Simulation summary

## La3LuSc2O9 [P3m1], -2% biaxial strain in the (0001) plane
HSE06 hybrid DFT results
theoretical electronic band gap: 4.55 eV

## AgAl [No. 65]
r2SCAN meta-GGA results
theoretical electronic band gap: 0.00 eV

## Ga2In5As2Sb5 [R3m], at 0.5 GPa
r2SCAN meta-GGA results
theoretical electronic band gap: 0.00 eV

## Cu2Cr2O7 (copper(I) dichromate) [No. 12]
HSE06 hybrid DFT results
theoretical electronic band gap: 0.52 eV

## AuHg2AlS4 [No. 121], in the AgHg2AlS4 lattice
HSE06 hybrid DFT results
theoretical electronic band gap: 0.95 eV

## ScNi2InN [No. 123]
DFT (PBEsol) results
theoretical electronic band gap: 0.00 eV

## Cd2TlAlCl4 [Cm]
optB86b-vdW results
theoretical electronic band gap: 0.00 eV

## Ga2O3 [Pnma], +1.5% uniaxial strain along [100]
HSE06+D3(BJ) results
theoretical electronic band gap: 3.28 eV
observed: unstrained Ga2O3 (C2/m): band gap = 4.8 eV (approximate)

## BaB2O4 (BBO) [No. 161], +2% [0001] uniaxial strain, lateral dimensions fixed
M11 results
theoretical electronic band gap: 11.58 eV
observed: unstrained BaB2O4 (β, R3c): band gap = 6.24 eV (single crystal, 298 K, indirect, optical absorption edge)

## orthorhombic silver aluminate
HSE06 hybrid DFT results
theoretical electronic band gap: 2.38 eV
observed: band gap = 2.83 eV

## CoPtNi2Si4 [I4mm], I4mm order with 20% unlike pairs
HSE06 hybrid DFT results
theoretical electronic band gap: 0.00 eV

## K2SrCd2Te4 [No. 12], -2.4% isotropic strain within the (010) plane
HSE06 hybrid DFT results
theoretical electronic band gap: 1.95 eV